When a sheet of WSSe is calculated with HSEsol, the calculated band gap E_g is 2.4 eV.
We ran GGA-PBE on Hf4Zr2SiGeO16 in P-4m2 and found that its calculated band gap E_g is 3.9 eV.
We ran PBE0@PBE on In2GaP3 in Cm (-1.5% biaxial strain in the (001) plane, other dimensions held) and found that its calculated band gap E_g is 2.4 eV.
We ran HSE06@PBE on Ge2SSe in Pmn21 and found that its calculated band gap E_g is 1.3 eV. When Ge2SSe (alloy, Pnma) is measured, the band gap is 1.38 eV (polarised absorption and photoreflectance).
We ran GGA-PBEsol on BiSbO₄ (bismuth antimonate) in P4̄m2 and found that its calculated band gap E_g is 0.0 eV.
We ran mBJ on brannerite-type zinc metavanadate (under biaxial strain of -2.4% in the (001) plane) and found that its calculated band gap E_g is 2.8 eV. Experimentally, unstrained ZnV2O6 (C2/m) has a band gap of 2.09 eV (powder, diffuse reflectance).
When MnCO₃ (manganese carbonate) in R3̄c (external pressure of 5 GPa) is calculated with GGA-PBEsol, the calculated band gap E_g is 1.4 eV.
When NbWS4 in P-6m2 (+1.5% biaxial strain in the (0001) plane) is calculated with GFN1-xTB (tight binding), the calculated band gap E_g is 0.0 eV.